Within DFT-PBEsol, LaYPd2Ga2 (P-3m1) is found to have a bulk modulus B_0 of 86 GPa.

HfIn3N4 (Pm-3m) was studied in PET-OMAD-S (machine-learned potential), where its bulk modulus B_0 equals 184 GPa.

Within DFT-r2SCAN, zircon-type lutetium orthovanadate (I41/amd) is found to have a bulk modulus B_0 of 152 GPa. As measured, it has a bulk modulus of 147 GPa (powder, high-pressure X-ray diffraction in methanol-ethanol).

Zr4AlGe (I422) was studied in DFT-HSE06, where its bulk modulus B_0 equals 116 GPa.

Within DFT-PBEsol, Ti2Rh4Ni2B (I4/mmm) is found to have a bulk modulus B_0 of 242 GPa.

Lu2BiSbO6 (R3) was studied in DFT-PBEsol, where its bulk modulus B_0 equals 38 GPa.

Pb2ZnSSe2 (P-3m1) was studied in DFT-PBEsol, where its bulk modulus B_0 equals 64 GPa.

Within DFT-PBEsol, CuPtNiAl3 (P4mm) is found to have a bulk modulus B_0 of 164 GPa.